At the r2SCAN level, Na2BrI in R-3m shows a volume of 29.7 Å³/atom.
At the r2SCAN level, Hf3MoCN3 in Pm-3m shows a volume of 11.6 Å³/atom.
According to r2SCAN+SOC, intermetallic SrAgIn in No. 12 has a volume of 27.6 Å³/atom.
According to LAK, Ba₂CN₂BrI in No. 8 has a volume of 29.8 Å³/atom.
At the PBEsol level, GaAl₂P₂As in No. 156 ((0001) biaxial strain, ε = +0.75%) shows a volume of 21.4 Å³/atom.
According to rVV10, NbTiS₃Te in No. 156 has a volume of 21.8 Å³/atom.
At the r2SCAN+rVV10 level, Ge₃S₃Se₂Te in No. 156 shows a volume of 22.0 Å³/atom.
According to mBEEF, barium radium telluride (BaRaTe₆) in No. 81 has a volume of 38.2 Å³/atom.
At the r2SCAN-L level, Sr₂SeH₂ in No. 139 shows a volume of 20.1 Å³/atom.
According to r2SCAN, lanthanum zinc germanide (LaZnGe) in No. 191 has a volume of 23.3 Å³/atom.
According to r2SCAN, intermetallic ZnYGaSn in No. 47 has a volume of 20.8 Å³/atom.
At the r2SCAN level, TeSnO₄ in No. 198 shows a volume of 17.0 Å³/atom.
At the r2SCAN level, Y₂HfZrN₂O₄ in No. 5 shows a volume of 13.2 Å³/atom.
At the PBEsol level, lithium chloride (LiCl₂) in No. 2 shows a volume of 22.6 Å³/atom.
According to PBEsol, HfTi5In2 in Cmmm has a volume of 18.1 Å³/atom.
According to PET-OMAD-S (machine-learned potential), Na₂ZnSiTe₄ in No. 82 has a volume of 32.0 Å³/atom.
According to SCAN+rVV10, intermetallic BaSn₃Pd in No. 107 has a volume of 26.7 Å³/atom.
At the r2SCAN+D3(BJ)-ATM level, intermetallic Ca₂MgPd₂ in No. 71 shows a volume of 22.3 Å³/atom.
According to HSE06, GaAl₃P₃N in No. 38 has a volume of 17.8 Å³/atom.
According to r2SCAN, Pt6SnPb5 in R32 has a volume of 22.0 Å³/atom.
According to PBEsol, Ba₂Zn₂SiSn in No. 187 has a volume of 28.3 Å³/atom.
According to HSE03, intermetallic Zn₃Pt₆CoNi₂ in No. 12 (remark: doubtful) has a volume of 14.0 Å³/atom.
According to MACE-MPA-0 (machine-learned potential), intermetallic TiNiGa in No. 189 has a volume of 13.9 Å³/atom. Experiment gives TiNiGa (P-62m) a volume of 14.08 Å³/atom (diffraction).
At the r2SCAN+SOC level, intermetallic ZnSnBi₂ in No. 122 (-1.5% uniaxial strain parallel to [001]) shows a volume of 34.9 Å³/atom.